DFT results

| Formula | Space group | Case | Functional | Remark | Magnetic moment per atom [μB per atom] | experimental value |
|---|---|---|---|---|---|---|
| Fe$_{4}$Pd$_{4}$Ni$_{5}$ | I4/m | - | DFT (PBEsol) | - | 1.26 | - |
| AuCu3-type UAl$_{3}$ | - | uniaxial [001] strain of +2.25% | hybrid DFT (HSE06) | not the ground state | 0.71 | - |
| MoMnNi6 | P-6m2 | - | DFT (r2SCAN) | - | 0.64 | - |
| 1T-VTe$_{2}$ | P$\bar{3}$m1 | uniaxial [0001] strain of +1% | HSEsol | - | 0.48 | - |
| W$_{2}$VSnS$_{8}$ | Imm2 | -2.25% biaxial strain parallel to (010), zero out-of-plane strain | HSE12s | - | 0.13 | - |
| Ti$_{4}$NbCo$_{5}$ | P4/mmm | - | DFT (r2SCAN) | - | 0.45 | - |
| Ba3NiNb2O9 | P-3m1 | -0.75% uniaxial strain along [11-20] | DFT (PBEsol) | - | 0.13 | unstrained Ba3NiNb2O9 (P-3m1): saturation moment per atom 0.1467 μB (polycrystal, in a saturating field, 1.4 K, high-field DC magnetization) |
| Ti$_{2}$CrIr$_{2}$CuGa$_{2}$ | P$\bar{4}$m2 | - | DFT (PBEsol) | - | 0.14 | - |
| Ni$_{3}$In | Pm$\bar{3}$m | +3.6% shear deformation between [110] and [001] | DFT (r2SCAN) | - | 0.23 | - |
| Sc6Ru4FeCo | P4/mmm | +3% uniaxial strain along [100], other dimensions held | DFT (r2SCAN) | - | 0.22 | - |
| Sc$_{4}$TiSe$_{3}$ | Cmmm | - | MS2 | not the ground state | 0.41 | - |
| Na$_{3}$Mn$_{2}$BiO$_{6}$ | C2/m | - | PBEsol+SOC | - | 0.00 | - |
| Sr2ZrRuO6 | I4/m | - | DFT (LDA) | - | 0.20 | - |
| Ba$_{3}$SrFe$_{2}$S$_{9}$ | P3m1 | - | TM | not the ground state | 0.01 | - |
| La$_{3}$TiAl$_{2}$O$_{9}$ | P$\bar{3}$m1 | pressure: 3 GPa | EV93 | - | 0.07 | - |
| InFeGaF$_{6}$ | C2 | UUDD spin arrangement | hybrid DFT (HSE06) | - | 0.00 | - |
| Fe$_{7}$Co | Pmmm | - | DFT (PBEsol) | - | 2.20 | - |
| CuFe$_{2}$IO$_{6}$ | R3 | - | hybrid DFT (HSE06) | not the ground state | 1.00 | - |
| FeB-type MnB | Pnma | ↑↓↑↓ spin order | DFT (PBEsol) | - | 0.00 | MnB (Pnma): saturation moment per atom 0.96 μB (0 K) |
| Fe$_{6}$Co$_{2}$MnNi | P4mm | - | rVV10 | - | 1.95 | - |
| LiMgFeO$_{3}$ | Imm2 | uniaxial strain ∥ [001]: +1.5%, transverse dimensions constant | LMBJ | - | 0.00 | - |
| rutile NiF$_{2}$ | P4$_{2}$/mnm | - | LAK | - | 0.00 | - |
| Ba$_{6}$Ni$_{5}$O$_{15}$ | R32 | +2% isotropic strain within the (10$\bar{1}$0) plane | DFT (PBEsol) | - | 0.08 | - |
| SrMg$_{2}$NiF$_{8}$ | P2/m | uud state | DFT (r2SCAN) | - | 0.06 | - |